Computed values

Task: estimate the PBE result for ordered In<sub>0.5</sub>Al<sub>0.5</sub>P in P3m1.
Answer: frequency of the lowest Γ-point optical mode (negative values denote imaginary frequencies) 47.22 cm⁻¹ and average electronic part of the relative permittivity 9.293

Q: What does PBE give for ordered CsI<sub>0.5</sub>Br<sub>0.5</sub> in P4/mmm?
A: The bulk elastic modulus is 11 GPa.

Task: estimate the PBEsol result for Mg3Hg3Se2Te4 in P3m1 (on the lattice of Cd3Hg3Se2Te4).
Answer: mean NN distance 2.736 Å and mean bond length between the Mg site and its 4 nearest neighbours 2.725 Å

Task: estimate the HSE06 result for a sheet of NiClI.
Answer: highest spin moment of any atom 1.531 μB

Task: estimate the PBEsol result for VTiGe<sub>4</sub> in F222 (uniaxially strained by +3% along [010]).
Answer: V/N 15.2 Å³ per atom

Q: What does PET-MAD-S 1.6 (machine-learned potential) give for ordered Ta<sub>0.4</sub>Nb<sub>0.6</sub>N in R-3m (under 5 GPa)?
A: The V/N is 10.6 Å³ per atom.

Task: estimate the MACE-MPA-0 (machine-learned potential) result for ordered Al<sub>1.5</sub>Ga<sub>0.5</sub>Se<sub>3</sub> in R3.
Answer: elastic constant C<sub>44</sub> 19.43 GPa, isotropic Poisson ratio (VRH) 0.330, aggregate compressional wave velocity V<sub>P</sub> 4.523 km s⁻¹, polycrystalline transverse sound velocity 2.280 km s⁻¹ and elastic-constant Debye temperature T<sub>D</sub> 274.8 K

Task: estimate the PET-OMAD-S (machine-learned potential) result for LaB<sub>2</sub>C<sub>2</sub> in P4/mbm (uniaxial ε_[110] = +1.5%, ε<sub>⊥</sub> = 0).
Answer: energy relative to the unstrained structure 3.985 meV atom⁻¹ and tension-positive uniaxial stress 7.005 GPa

Task: estimate the PET-OMat-S (machine-learned potential) result for NbScLu<sub>2</sub> in Pmm2.
Answer: V/N 24.5 Å³ per atom

Experiment gives MoSSe (P3m1) an optical gap of 1.78 eV (film, 1 layer, 0 K, photoluminescence of the neutral exciton).
Q: What does LDA give for bulk Janus 3R-MoSSe?
A: The calculated E<sub>gap</sub> is 0.62 eV.

Q: What does vdW-DF give for Ag<sub>6</sub>AsPO<sub>8</sub> in P23?
A: The electronic density of states near the Fermi level (within about 0.4 eV) is 0.058 states/eV per atom.

Q: What does PBE give for Al2CTe in R3m (+3% shear strain between [1-100] and [0001])?
A: The calculated E<sub>gap</sub> is 0.00 eV.

Q: What does PBE+D3(BJ) give for ZrTi2SnS8 in C2/m (+1.5% uniaxial strain along [100])?
A: The a-axis length is 23.66 Å, the b is 3.516 Å, the c-axis length is 6.099 Å, the mass per unit volume is 3.803 g cm⁻³, the mean NN distance is 2.489 Å and the minimum first-shell coordination distance d<sub>min</sub> of Zr is 2.532 Å.

Task: estimate the PBEsol result for CdZnS2 in R-3m (remark: doubtful: the gap is so narrow that the bands may be crossed or inverted).
Answer: calculated E<sub>gap</sub> 0.02 eV

Task: estimate the optB88-vdW result for CoK<sub>2</sub>I<sub>4</sub> in P2<sub>1</sub>/m.
Answer: magnetization M 0.43 μB/atom

Task: estimate the PBEsol result for SrCaZr2O6 in P4/mmm.
Answer: calculated E<sub>gap</sub> 3.27 eV